{"compound": "tetragonal Cs2CrF5", "space_group": "P4/mmm", "system": "lattice parameters set to Cs2MoF5 values", "method": "GGA-PBEsol", "maximum spin magnetic moment on a single atom [μB]": 2.781}
{"compound": "WFeIr6", "space_group": "P4/mmm", "method": "GGA-PBEsol", "DOS within ~0.4 eV of EF [states/eV per atom]": 0.711, "Hill-averaged shear modulus GH [GPa]": 215.1, "Young's modulus E in the Hill approximation [GPa]": 535.5, "maximum spin magnetic moment on a single atom [μB]": 2.915, "polycrystalline Poisson's ratio ν (Hill average)": 0.245, "longitudinal sound velocity vl (polycrystalline) [km/s]": 5.538}
{"compound": "Cs2PdS2", "space_group": "Cmc21", "system": "-2.4% biaxial strain in the (100) plane", "method": "HSE06 hybrid DFT", "a-axis lattice constant [Å]": 3.737, "cell length b [Å]": 12.42, "c-axis lattice parameter [Å]": 12.54, "mass per unit volume [g cm⁻³]": 4.981, "average nearest-neighbor distance ⟨dNN⟩ [Å]": 2.797, "shortest S–neighbor distance in the first coordination shell [Å]": 2.389}
{"compound": "tetragonal mercury(I) iodide", "space_group": "I4/mmm", "method": "HSE06+D3", "mean atomic volume [Å³ per atom]": 37.2, "experiment": "volume 35.39 Å³/atom (diffraction)"}